First-principles data

Calculations on rhombohedral HgLi2O6Si2 (space group R-3, rhombohedral) with DFT-LDA (remark: doubtful: it relaxed to a cell whose proportions differ from the given one's by over 8%) yield a volume of 11.1 Å^3/atom.
Calculations on monoclinic lutetium gallium aluminum oxide (Lu2GaAlO6) (space group Cm, monoclinic) with SevenNet-0+D3(BJ) (machine-learned potential) yield a volume of 12.0 Å^3/atom.
Calculations on trigonal As5Ga5InSb (space group P3m1, trigonal) ((0001) plane strained biaxially by -2.4%) with r2SCAN meta-GGA yield a volume of 23.8 Å^3/atom.
Calculations on tetragonal hafnium cobalt nickel silicide (HfCoNiSi2) (space group I-4m2, tetragonal) with DFT (PBEsol) yield a volume of 13.1 Å^3/atom.
With vdW-DF-cx, we obtain for trigonal intermetallic InCu2 (space group P-3m1, trigonal) a volume of 15.5 Å^3/atom.
Calculations on tetragonal potassium scandium ruthenium oxide (KScRu2O6) (space group I-42m, tetragonal) with r2SCAN meta-GGA yield a volume of 11.4 Å^3/atom.
Calculations on monoclinic ordered AlP0.625As0.375 (space group Pm, monoclinic) with DFT (PBE) yield a volume of 21.8 Å^3/atom.
Experimentally, AlHO2 (Pmn21) has a volume of 7.05 Å³/atom (diffraction). Calculations on orthorhombic AlHO2 (space group Pmn21, orthorhombic) with SCAN yield a volume of 7.0 Å^3/atom.